Simulation summary

compound & symmetry & case & experimental value & method & remark & result \\
\hline
BaSrTi2O6 & Pm & +1.5% uniaxial strain along [010] & BaSrTi2O6 (alloy, Pm-3m): smallest direct gap 3.96 eV (film, optical transmittance) & GGA-PBEsol & doubtful: the cells may differ in a second way, such as a distortion that only some of them made, so their differences needn't come from the stated change & calculated direct gap Eg,dir 2.136 eV \\
Sc2FeSi2 & C2/m & - & - & GGA-PBE & - & largest single-site spin moment (m_max) 0.000 μ_B \\
zincblende FeN & - & under 3 GPa & - & DFT-LDA & doubtful & calculated band gap Eg 0.00 eV \\
Zn2Ge2AsP3 & C2 & at 1.5 GPa & - & PBE+D3 & - & harmonic average of the effective mass of holes over crystal directions 0.184 mₑ \\
Zn7CdTe8 & R3m & biaxially strained by +1% in the (0001) plane & - & GGA-PBE & - & calculated band gap Eg 0.80 eV \\
InScN2 & R-3m & uniaxial ε_[0001] = +1.5%, ε⊥ = 0 & - & PET-MAD-S 1.6 (machine-learned potential) & - & strain-induced change in total energy 3.069 meV per atom; uniaxial tensile stress (negative in compression) 5.481 GPa \\
Sn2CoRu & P21 & biaxially strained by -0.5% in the (010) plane & - & GGA-PBE & - & net spin moment 0.26 Bohr magnetons per atom \\
MoWTi2C4 & C2/m & biaxially strained by +1% in the (001) plane & - & GGA-PBE & - & electronic DOS in a window of about ±0.2 eV centered on the Fermi energy 0.339 states/eV per atom; strain-induced change in total energy 4.068 meV per atom; mean in-plane normal stress in the tension-positive convention 6.388 GPa \\
Ti3ZrO8 & Cm & - & - & r2SCAN meta-GGA & doubtful: it includes the strain energy of another functional's geometry & enthalpy of formation -3.43 eV atom⁻¹ \\
BAl2As2Sb & P3m1 & - & - & GGA-PBEsol & - & electronic DOS in a window of about ±0.2 eV centered on the Fermi energy 0.105 states/eV per atom \\
TiAl2BaO6 & R32 & - & - & PBE0 & - & calculated band gap Eg 3.52 eV \\
ZrSiC2 & P63mc & - & - & optB86b-vdW & - & enthalpy of formation -0.02 eV atom⁻¹ \\
Rb2Pd3Se4 & Fddd & - & - & GGA-PBEsol & - & calculated band gap Eg 0.85 eV \\
PtS2 & P-3m1 & - & volume 18.26 Å³/atom (diffraction) & PBE+D3(BJ) & - & mean atomic volume 17.3 Å³ per atom \\
TiN2S6 & Fdd2 & - & - & GGA-PBE & - & volumetric mass density 1.561 g/cm³; ⟨dNN⟩ 1.776 Å; lattice parameter a 9.568 Å; unit-cell edge length b 13.80 Å; unit-cell edge length c 17.29 Å; mean N-site bond distance (CN = 4) 2.020 Å \\
GeSb2SeTe3 & - & 2D sheet, uniaxially strained in-plane by +1.2%, normal to a shortest lattice vector & - & GGA-PBEsol & doubtful & ionization energy 5.70 eV \\